Simulation summary

| formula | space group | system | theory | cell volume per atom [A^3/atom] | experiment |
|---|---|---|---|---|---|
| Fe2Co5Pt3 | P3m1 | - | EAM (force field) | 13 | - |
| AlTaO4 | P-4m2, #115 | - | DFT (PBE) | 10 | AlTaO4 (C2/m): volume = 11.73 Å³/atom (diffraction) |
| Ta2O5 | Cmmm, #65 | +2% strain applied along the [010] axis | DFT (PBE) | 14 | unstrained Ta2O5 (Pmmm): volume = 12.73 Å³/atom (diffraction) |
| tetragonal SrHfO3 | - | - | DFT (r2SCAN) | 14 | - |
| CSiO4 | P21, #4 | - | DFT (PBEsol) | 10 | - |
| CsI | Fm-3m | - | PET-MAD-S 1.6+D3(BJ) (machine-learned potential) | 57 | CsI (Pm-3m): volume = 47.62 Å³/atom (diffraction) |
| W3MoSe8 | Pmm2, #25 | - | GFN1-xTB (tight binding) | 19 | - |
| Ca4CI4 | I4/mmm | at 4.5 GPa | PBE+D3(BJ) | 26 | - |
| Sn2Ge2SSe7 | Cm, #8 | - | rev-vdW-DF2 | 24 | - |
| GaAlSb2 | P-4m2, #115 | - | DFT (PBEsol) | 29 | - |
| Sn2Ge2SSe3 | Pm, #6 | +2.4% (001) biaxial strain | rev-vdW-DF2 | 26 | - |
| cubic perovskite BiAlO3 | Pm-3m, #221 | - | DFT (PBEsol) | 11 | - |